1. ordered Ba0.5Sr0.5NiRuGe2 [C222, No. 21]: optB88-vdW DOS near E_F (about ±0.2 eV) 0.364 states/eV per atom
2. anatase-type SnO2 [I41/amd]: MS-PBEl ΔH_f -1.55 eV atom⁻¹; vs expt.: SnO2 (rutile, P42/mnm): formation enthalpy -138.8 kcal/mol
3. lithium vanadium oxide (Li3VO4) [C2/m, No. 12]: GGA-PBEsol calculated band gap E_g 0.87 eV; vs expt.: Li3VO4 (Pmn21): optical gap 3.87 eV (single crystal, UV-visible transmission edge)
4. Zr6BSi2 [P-62m, No. 189]: DFT-LDA (remark: doubtful: it includes the strain energy of another functional's geometry) ΔH_f -0.64 eV atom⁻¹
5. ZrWMo2 [Fm-3m]: r²SCAN lattice parameter a 6.457 Å, calculated density 11.52 g cm⁻³, mean nearest-neighbour (NN) spacing 2.796 Å
6. Ba2SrInO [P4/mmm]: r²SCAN ΔH_f -1.41 eV atom⁻¹
7. Nb-Mo-Cu-Al compound Nb3Mo3CuAl [Pmm2, No. 25]: PET-OMat-S (machine-learned potential) average volume per atom 16.2 Å³/atom
8. rubidium sodium rhodium fluoride (Rb2NaRhF6) [Fm-3m, No. 225], in the K2NaRhF6 lattice: GGA-PBEsol average electron effective mass 1.85 mₑ